With r2SCAN + spin-orbit coupling, we obtain for conduction electrons in Be1 N4 Si2 Zn1 in I-4 a Seebeck coefficient S at room temperature and doping concentration 1e+18 cm⁻³ of -394 μV/K, a Seebeck coefficient S at room temperature and doping concentration 1e+19 cm⁻³ of -203 μV/K and a Seebeck coefficient S at room temperature and doping concentration 1e+20 cm⁻³ of -62 μV/K.
Calculations on Cu1 Er1 Pb1 in P6_3mc with HSE06 yield a Seebeck coefficient α at room temperature without doping of -10 μV/K, a Seebeck coefficient α at 600 K without doping of -19 μV/K and a Seebeck coefficient α at 900 K without doping of -27 μV/K.
With r2SCAN, we obtain for Nb1 Te3 in Cmcm a superconducting critical temperature Tc at μ* = 0.10 of 1.3 K and a superconducting critical temperature Tc at μ* = 0.16 of 0.39 K.
Calculations on SrHfO3 in Pnma with r2SCAN yield a Fröhlich polaron constant α of conduction electrons of 2.55, a binding energy of the electron polaron of 186 meV, a polaron effective mass m*p (electron) of 1.2 m0 and a ⟨ħω_LO⟩ of 70 meV.
As measured, B1 Cl2 K1 O3 Zn2 (R32) has an optical gap of 6.39 eV (UV absorption). Calculations on B1 Cl2 K1 O3 Zn2 in R32 with r2SCAN yield a computed electronic band gap of 4.35 eV.
With r2SCAN+rVV10, we obtain for MgHgTe2 in R3m an average phonon frequency of the Mg atoms of 226 1/cm, an average phonon frequency of the Hg atoms of 59 1/cm and an average phonon frequency of the Te atoms of 101 1/cm.
With r2SCAN+U and HSE06, we obtain for Mn1 Ni1 O12 V4 in C2 (remark: signs depend on the cell's orientation) a piezoelectric coefficient d14 of -1.0 pC/N, a piezoelectric coefficient d16 of 0.0 pC/N, a piezoelectric coefficient d21 of -0.3 pC/N, a piezoelectric coefficient d22 of 0.5 pC/N, a piezoelectric coefficient d23 of 0.1 pC/N and a piezoelectric coefficient d25 of -2.5 pC/N.
Calculations on conduction electrons in ordered In0.2Al0.8Sb in Imm2 with r2SCAN + spin-orbit coupling yield a Seebeck coefficient S at T = 900 K and doping concentration 1e+18 cm⁻³ of -690 μV/K, a Seebeck coefficient S at T = 900 K and doping concentration 1e+19 cm⁻³ of -498 μV/K, a Seebeck coefficient S at T = 900 K and doping concentration 1e+20 cm⁻³ of -304 μV/K and a Seebeck coefficient S at T = 900 K and doping concentration 1e+21 cm⁻³ of -129 μV/K.
Calculations on Au1 O1 Se1 Y1 in P4/nmm with r2SCAN yield a NN Y–O separation of 2.25 Å, a smallest gold–gold separation d_min of 2.77 Å and a NN Au–Se separation of 2.85 Å.
Calculations on CaSnO3 in Pnma with r2SCAN yield a specific heat capacity at room temperature of 0.483 J/g·K.
With r2SCAN, we obtain for N11 Pr3 Si6 in P4bm an average self-force constant of Pr of 202 N/m, an average self-force constant of Si of 567 N/m and an average self-force constant of N of 365 N/m.
With r2SCAN, we obtain for Ba2 Hf1 N4 Zr1 in P4mm (calculated at 600 K) a lattice thermal conductivity along the a axis within a single 100 nm grain of 2.7 W m-1 K-1, a phonon thermal conductivity in the b direction inside one 100 nm grain of 2.7 W m-1 K-1 and an intragrain lattice thermal conductivity along c for a grain size of 100 nm of 1.6 W m-1 K-1.
Calculations on B6 Fe1 O18 Sr6 Y1 in R-3 (calculated at 600 K) with r2SCAN+U yield a frequency below which phonons contribute 50% of κL of 54 1/cm and a frequency below which phonons contribute 90% of κL of 184 1/cm.
With r2SCAN + spin-orbit coupling, we obtain for Ba1 O3 Pd1 Sr1 in C2/m (remark: The undoped crystal's own electrons and holes change the coefficient by 10 μV/K or more up to 10¹⁹ per cm³ at 600 K and up to 10²⁰ at 900 K, and the second set's often at heavier doping and lower temperature too. Those values, of which some even have their sign reversed, hang on the gap, and on giving electrons and holes the same relaxation time. r2SCAN usually makes a gap too narrow. HSE06 gives these bands a gap of 2.01 eV) an intrinsic conductivity per relaxation time σ/τ at room temperature along the least conductive axis of 8.1e-06 ×10¹⁸ per Ω m s, an intrinsic conductivity per relaxation time σ/τ at 600 K along the least conductive axis of 0.0023 ×10¹⁸ per Ω m s and an intrinsic conductivity per relaxation time σ/τ at 900 K along the least conductive axis of 0.015 ×10¹⁸ per Ω m s.
With r2SCAN, we obtain for Ba1 O5 Pr2 Zn1 in I4/mcm (calculated at 600 K) a lattice thermal conductivity κL of 1.7 W m-1 K-1, a phonon thermal conductivity of the isotopically pure crystal of 1.7 W m-1 K-1, a phonon thermal conductivity κph in grains of size 100 nm of 1.5 W m-1 K-1, a lattice thermal diffusivity of 0.65 mm²/s, a volumetric heat capacity at constant volume of 2.64 MJ/(m³ K) and an anharmonic phonon line width in % of frequency (heat-capacity-weighted average) of 7.9.
Calculations on Pd1 Sm1 Zn1 in P-62m with r2SCAN yield an electron-phonon interaction constant λel-ph of 0.68, a share of the total EPC constant due to the three lowest-frequency phonon branches of 25 %, a superconducting critical temperature Tc in the absence of 4f moments of 2.6 K, an anisotropic superconducting Tc neglecting 4f magnetic moments of 2.8 K, a McMillan superconducting critical temperature in the absence of 4f moments of 2.8 K and a critical temperature Tc from the Allen–Dynes formula with the 4f electrons treated as nonmagnetic of 2.9 K.